GeSb2Te4 (space group R3m), +3% uniaxial strain along [11-20]
functional: r2SCAN+rVV10
remark: without LO-TO splitting
ω$_{max}$(Γ): 181 cm-1
observed: GeSb2Te4 (alloy, R-3m): highest zone-centre phonon = 172.5 cm⁻¹ (film, Raman scattering at 633 nm)

MgZn3S4 (space group R3m)
functional: PET-MAD-S 1.6 (machine-learned potential)
remark: without LO-TO splitting
ω$_{max}$(Γ): 393 cm-1

InGa5Te3Se3 (space group Cm), +2% uniaxial strain along [010], other dimensions held
functional: rVV10
remark: without LO-TO splitting
ω$_{max}$(Γ): 264 cm-1

potassium calcium bismuth iodide KCaBiI$_{6}$ (space group P312), +1.6% biaxial strain in the (0001) plane
functional: DFT-r2SCAN
remark: without LO-TO splitting
ω$_{max}$(Γ): 170 cm-1

InAlB$_{2}$N$_{4}$ (space group Pm)
functional: PET-OMAD-S (machine-learned potential)
remark: without LO-TO splitting
ω$_{max}$(Γ): 1072 cm-1

calcium palladium germanide CaPd$_{3}$Ge (space group P4mm)
functional: PET-OMat-S (machine-learned potential)
remark: without LO-TO splitting
ω$_{max}$(Γ): 263 cm-1

magnesium zinc tin oxide Mg$_{3}$Zn$_{3}$SnO$_{8}$ (space group C2/m), on the lattice of Mg3Zn3GeO8
functional: DFT-PBEsol
remark: without LO-TO splitting
ω$_{max}$(Γ): 607 cm-1

SrLaAuIn intermetallic (space group F-43m)
functional: PET-MAD-S 1.6 (machine-learned potential)
remark: without LO-TO splitting
ω$_{max}$(Γ): 132 cm-1

HfIr2Ga (space group I4/mmm), -1.6% biaxial strain in the (001) plane
functional: DFT-HSE06
remark: without LO-TO splitting
ω$_{max}$(Γ): 212 cm-1

Ta$_{2}$Ru$_{2}$CN$_{3}$ (space group Pmm2)
functional: MACE-MPA-0 (machine-learned potential)
remark: without LO-TO splitting
ω$_{max}$(Γ): 410 cm-1

In$_{4}$AsPBi$_{2}$ (space group I-4), +1.5% biaxial strain in the (001) plane, other dimensions held
functional: PET-MAD-S 1.6 (machine-learned potential)
remark: without LO-TO splitting
ω$_{max}$(Γ): 277 cm-1

AgAl2AsSe2 (space group I-4m2)
functional: DFT-PBEsol
remark: without LO-TO splitting
ω$_{max}$(Γ): 394 cm-1

AgTaCl6 (space group R-3), +1.5% biaxial strain in the (0001) plane, other dimensions held
functional: DFT-PBEsol
remark: without LO-TO splitting
ω$_{max}$(Γ): 370 cm-1

V4SiS8 (space group F-43m)
functional: DFT-r2SCAN
remark: doubtful; without LO-TO splitting
ω$_{max}$(Γ): 468 cm-1

ZnInAlSeTe3 (space group P1)
functional: DFT-HSE06
remark: without LO-TO splitting
ω$_{max}$(Γ): 337 cm-1

ZrV2S2Se4 (space group C2/m)
functional: rVV10
remark: without LO-TO splitting
ω$_{max}$(Γ): 349 cm-1